| Compound | Symmetry | System | experiment | Method | Theoretical bandgap [eV] |
|---|---|---|---|---|---|
| CsW3Cl9 | P-3 | - | - | TPSS | 0.0 |
| ZrPtGe | F-43m | at 2 GPa | - | GW (G0W0 from PBE) | 1.7 |
| IrPdSi2 | P21/m | - | - | SCAN | 0.0 |
| sodium iron trifluoride | Cmcm | no spin | - | PBE0 | 5.5 |
| HfW4C5 | R-3m | on the lattice of HfTa4C5 | - | GGA-PBE | 0.0 |
| ordered Mg0.5Cd0.5S | R-3m | +0.75% biaxial strain in the (0001) plane | - | PBE0@PBE | 3.0 |
| ordered Ga0.25Al0.75As | Cc | - | Ga0.25Al0.75As (alloy, F-43m): band gap 2.0 eV (300 K, indirect, Schottky barrier photoresponse) | HSE | 2.1 |
| wurtzite AlP | P63mc | - | AlP (zinc blende, F-43m): band gap 2.43 eV (298 K) | WC | 1.8 |
| ordered SnS1.25Se0.75 | Cm | -2.4% uniaxial strain along [010] | unstrained SnS1.25Se0.75 (alloy, P-3m1): optical gap 1.71 eV (300 K, piezoreflectance) | HSE06@PBE | 1.0 |
| IrCuAs2I2 | P21/c | at 8 GPa | - | LDA | 0.0 |
| calcium titanium trioxide | R3m | - | CaTiO3 (Pnma): band gap 3.4 eV (ceramic, approximate) | HSE | 3.9 |
| ordered In0.5Al0.5N | P3m1 | - | In0.5Al0.5N (alloy, wurtzite, P63mc): optical gap 2.56 eV (film, sputtered on sapphire, degenerate n-type 10^20-10^21 cm-3, Burstein-Moss shifted) | PBE0@PBE | 2.6 |